Calculated properties

DFT-PBEsol gives rock-salt CaTe (Fm-3m) a calculated E$_g$ of 1.3 eV. As measured, it has an optical gap of 4.1 eV.

DFT-HSE06 predicts that Be2C (Fm-3m) (at 5 GPa) has a calculated E$_g$^dir of 5.214 eV.